Calculated properties

Task: estimate the PBEsol, Reuss's bound at 300 K result for Hf3B2N2 (R-3m).
Answer: Reuss lower bound on the bulk modulus at T = 300 K from GGA-PBEsol 262 GPa

Task: estimate the hybrid DFT (HSE06) result for AlSrGeH (P3m1).
Answer: net magnetization 0.00 μ_B/atom

Q: What does optB86b-vdW give for Bi2HgPo4 (R-3m)?
A: The net magnetization is 0.00 μ_B/atom.

Q: What does r2SCAN+U give for La2CuFeO6 (I4/m)?
A: The cell volume per atom is 11.8 Å^3/atom.

Q: What does r2SCAN+rVV10 give for BiTlCs2Br6 (Fm-3m)?
A: The conduction-band density of states effective mass is 0.92 m₀, the effective electron mass m_n* in the direction of lowest mass is 0.29 m₀, the largest principal value of the conduction-band effective mass tensor is 0.29 m₀, the energy separation to the next conduction band at the CBM is 0.00 eV, the density of states effective mass of holes m_dh is 0.15 m₀ and the m_h* along the lightest direction is 0.16 m₀.

Task: estimate the r2SCAN+rVV10 result for HfSeI (P4_2/mmc).
Answer: net magnetization 0.00 μ_B/atom

Q: What does r2SCAN+rVV10 give for GaLiSiTe4 (I-4)?
A: The cell volume per atom is 30.1 Å^3/atom.

Task: estimate the the free ion's multiplets result for CeNaCs2Cl6 (Fm-3m).
Answer: 300 K effective moment of the f-block ion in the free-ion limit 2.6 μ_B

Q: What does hybrid DFT (HSE06) give for TaBiSrBaO6 (P2_1)?
A: The net magnetization is 0.00 μ_B/atom.

Q: What does PBEsol, at 300 K with vibrations give for skutterudite Ru4SrSb12?
A: The mean atomic volume at T = 300 K from the PBEsol functional with lattice vibrations is 23.77 Å^3/atom.

Q: What does DFT (r2SCAN) give for CaK2SiO4 (I-4)?
A: The net magnetization is 0.00 μ_B/atom.

Task: estimate the r2SCAN+rVV10 result for InYGe2Te6 (R3).
Answer: calculated density 5.64 g/cm3 and cohesive energy of the solid 3.57 eV/atom

Q: What does PBEsol, of the electrons alone, at long wavelengths give for Na3K7Cl10 (Cmmm)?
A: The refractive index (RI) is 1.559 and the optical anisotropy Δn is 0.002.

Task: estimate the a calculation of effective masses (r2SCAN on HSE06's structure, without spin-orbit coupling) result for Dion–Jacobson rubidium calcium tantalate.
Answer: energy separation to the next band at the valence band maximum 0.00 eV, minimum interband spacing to the next-higher band over near-edge electron states 0.19 eV and minimum VB1–VB2 splitting over states near the VBM 0.00 eV

In the lab, Ni3B (Pnma) shows a band gap of 0 eV (a metal, no gap).
Task: estimate the DFT (r2SCAN) result for trinickel boride (Ni3B) (Pnma).
Answer: calculated bandgap energy 0.00 eV

In experiments on LaF3 (tysonite, P-3c1), the refractive index is 1.6 (single crystal).
Task: estimate the r2SCAN, of the electrons alone, at long wavelengths result for lanthanum fluoride (LaF3) (P6_3/mmc).
Answer: refractive index (RI) 1.662 and optical anisotropy Δn 0.009

Task: estimate the r2SCAN+rVV10 result for BrF3 (P212121).
Answer: formation energy from the elements -0.96 eV/atom

Q: What does hybrid DFT (HSE06) give for RuFeP8 (C2)?
A: The calculated min. direct gap is 2.01 eV.

Q: What does PBE, for the best-conducting or the mean polarisation give for Cu4MgSc (F-43m) (wavelength: 633, thickness: 10)?
A: The ħω_p of the lowest plasmon (most conductive polarisation or polarisation average) is 11.70 eV.

Task: estimate the r2SCAN, of the electrons alone, at long wavelengths result for lithium zinc vanadate (LiZnVO4) (Cmcm).
Answer: refractive index (RI) 2.008 and optical anisotropy Δn 0.078

Task: estimate the r2SCAN, of the electrons alone, at long wavelengths result for Ba(N3)Cl (P21/m).
Answer: refractive index (RI) 1.754 and optical anisotropy Δn 0.326

Task: estimate the linear response in PBEsol result for Tc2Zr (Fd-3m).
Answer: electron-phonon interaction constant λ 1.59

Q: What does r2SCAN+rVV10 give for HgCs6Te4 (P6_3mc)?
A: The B_0 is 12 GPa.

Q: What does DFT (r2SCAN) give for TiAgTlTe3 (P2_1/m)?
A: The net magnetization is 0.00 μ_B/atom.

Task: estimate the DFT (r2SCAN) result for TaZrLaO6 (P321) (remark: without LO-TO splitting).
Answer: highest Γ-point phonon frequency 789 cm^-1

Task: estimate the r2SCAN+rVV10 result for YCCl (P2_1/c).
Answer: transport spin polarization (negative if minority spins dominate) 0.0 %, rms group velocity of electrons at the Fermi energy 4.81 10⁵ m/s, minimum plasma frequency over all directions 0.22 eV, ρ_0λ 42.1 10⁻¹⁶ Ω m², ρλ along the best axis 27.2 10⁻¹⁶ Ω m² and largest principal plasma frequency 3.16 eV

Q: What does r2SCAN+rVV10 give for MnKSb (P4/nmm) (remark: or more)?
A: The highest hole effective mass in any crystal direction is 50 m₀.

Q: What does r2SCAN+rVV10 give for zinc-blende MnSe (F-43m)?
A: The net magnetization is 0.00 μ_B/atom.

In the lab, GeO2 (P42/mnm) shows an electronic permittivity of 4.4 (along c).
Q: What does DFT (r2SCAN) give for α-quartz GeO2 (P3121)?
A: The optical dielectric constant is 2.95, the wavenumber of the softest optical phonon is 122 cm^-1, the highest phonon frequency at Γ with the non-analytical term correction is 965 cm^-1 and the Reststrahlen band width (Re ε < 0) within 770–1250 cm⁻¹ is 88 cm^-1.

Task: estimate the hybrid DFT (HSE06) result for HgLiAs2O6 (R-3).
Answer: calculated min. direct gap 3.93 eV

Task: estimate the DFT (r2SCAN) result for Al4Ru2Th3 (P-6).
Answer: width of the photon-energy interval showing hyperbolic behaviour 0.00 eV, chroma C* 3, CIELAB lightness 81, CIE a* -1, CIE 1976 colour parameter b* 3 and minimum plasma frequency over polarization directions 2.11 eV

Task: estimate the r2SCAN+rVV10 result for RaAc2Te3S3 (Pmmn).
Answer: width of the photon-energy interval showing hyperbolic behaviour 2.20 eV